DFT results

## beta-CSi
r²SCAN results
calculated minimum direct band gap: 5.070 eV
experiment: smallest direct gap = 6.0 eV (cubic, 300 K)

## cubic diamond (C), -0.8% uniaxial strain along [001]
PBE+D4 results
calculated minimum direct band gap: 5.551 eV
experiment: unstrained C (diamond, Fd-3m): smallest direct gap = 7.4 eV (single crystal, 300 K, type IIa, optical)

## periclase (MgO), -1% biaxial strain in the (001) plane
GW (G0W0@PBE) results
calculated minimum direct band gap: 7.296 eV
experiment: unstrained MgO (magnesia, Fm-3m): band gap = 7.8 eV

## ILi (space group Cmcm)
PBE results
calculated minimum direct band gap: 4.229 eV
experiment: ILi (Fm-3m): band gap = 6.0 eV

## Cl4Sn (space group I4/mmm)
HSE06@PBE results
calculated minimum direct band gap: 2.618 eV

## half-Heusler FeSbV, on the lattice of NbFeSb
WC results
calculated minimum direct band gap: 0.832 eV

## rock-salt ClCs
PBEsol results
calculated minimum direct band gap: 4.961 eV
experiment: ClCs (Pm-3m): band gap = 8.3 eV

## Janus SnSSe (space group P3m1), +3% biaxial strain in the (0001) plane
LDA results
calculated minimum direct band gap: 0.333 eV